Calculated properties

| Formula | Space group | System | Theory | Result | lab value |
|---|---|---|---|---|---|
| Ba5B3O9F | Pnma, #62 | single point on the r2SCAN geometry | GLLB-SC | calculated E_gap 7.90 eV | optical gap = 5.3 eV (orthorhombic, Sr5(BO3)3F type, single crystal, 300 K, optical absorption) |
| diamond-cubic Ge | Fd-3m, #227 | - | r2SCANh | bulk modulus B 75 GPa | bulk modulus = 77 GPa (diamond structure, single crystal) |